First-principles data

1. ordered Hf0.5Zr0.5C (P4/mmm): PBE DOS within ~0.2 eV of EF 0.140 states/eV per atom
2. zinc blende GaP, (001) plane strained biaxially by -2.25%: GW (G₀W₀@PBE) calculated band gap Eg 1.82 eV [measured: unstrained GaP (zinc blende, F-43m): band gap 2.34 eV (10 K)]